DFT results

MgSrSiSe4 in Ama2, no. 40 by GGA-PBE → net moment 0.00 μB/atom
Cd4Na2S5 in I-4, no. 82 by r2SCANh → net moment 0.00 μB/atom
HgK4O2F2 in I4/mmm, no. 139 by r2SCANh → net moment 0.00 μB/atom
Au3Na2KSe3 in P21/m, no. 11 by r2SCAN+rVV10 → net moment 0.00 μB/atom
In5RhNd in P4/mmm, no. 123 by r2SCAN meta-GGA (remark: 4f moments left out) → net moment 0.00 μB/atom
chromium ditelluride (CrTe2) in Pnnm, no. 58 by r2SCAN meta-GGA → net moment 0.74 μB/atom; vs expt.: CrTe2 (P-3m1): saturation moment per atom = 0.5667 μB
U7Yb2O3N6 in I4/mmm, no. 139 by r2SCAN meta-GGA (remark: the magnetic order is undecided) → net moment 0.00 μB/atom
PdFe2Si in F-43m, no. 216 by r2SCAN meta-GGA → net moment 1.35 μB/atom
MoVLa2O6 in P21/c, no. 14 by r2SCAN+U → net moment 0.00 μB/atom
Cr2MnO2F4 in P42/mnm, no. 136 by r2SCAN+U+rVV10 → net moment 0.00 μB/atom
Be4OF6 in P21, no. 4 by r2SCAN meta-GGA → net moment 0.00 μB/atom
Ta4AsTe5 in C2/m by r2SCAN+rVV10 → net moment 0.00 μB/atom
Bi3Ba4NaO12 in Im-3m, no. 229 by r2SCAN meta-GGA → net moment 0.00 μB/atom
D019 Co3Pt in P63/mmc by GGA-PBEsol → net moment 1.39 μB/atom
calcium ferrate(IV) (CaFeO3) in P-1, no. 2 by r2SCAN+U → net moment 0.00 μB/atom
Li2CaCo2N2 in Cmmm by r2SCAN meta-GGA → net moment 0.00 μB/atom
KUOF5 in I4mm by r2SCAN+rVV10 → net moment 0.00 μB/atom
SnCo4Mn3 in Im-3m, no. 229 by GGA-PBE → net moment 1.63 μB/atom
VFe2F6 in C2/m, no. 12 by r2SCAN+U → net moment 0.56 μB/atom
manganese(III) oxychloride (MnOCl) in Pmmn, no. 59 by r2SCAN+rVV10 (remark: the magnetic order is undecided) → net moment 1.33 μB/atom
rubidium germanium tribromide (RbGeBr3) in P4/mbm, no. 127 by r2SCAN+rVV10 → net moment 0.00 μB/atom
Pd3Pb2S2 in C222 by r2SCAN meta-GGA → net moment 0.00 μB/atom
ilmenite-type sodium manganese trichloride by r2SCAN meta-GGA → net moment 0.00 μB/atom
AuMnCsSe2 in Cmme, no. 67 by r2SCAN+rVV10 → net moment 0.00 μB/atom
HgPt6Rb2 in P-3m1, no. 164 by r2SCAN meta-GGA → net moment 0.00 μB/atom
PtLiK in P63/mmc, no. 194 by r2SCAN meta-GGA → net moment 0.00 μB/atom
FeVOF6 in P21 by r2SCAN+rVV10 → net moment 0.00 μB/atom
potassium hexafluoroplatinate(V) (KPtF6) in R-3, no. 148 by GGA-PBE → net moment 0.12 μB/atom
RbXeF7 in Cm, no. 8 by r2SCAN meta-GGA → net moment 0.00 μB/atom
Pt3Ni3V2 in R-3m, no. 166 by r2SCAN meta-GGA → net moment 0.06 μB/atom
Fe3CoKO7 in P3, no. 143 by PBE+U → net moment 0.00 μB/atom
NbFeSe3 in P21/m, no. 11 by r2SCAN+rVV10 → net moment 0.00 μB/atom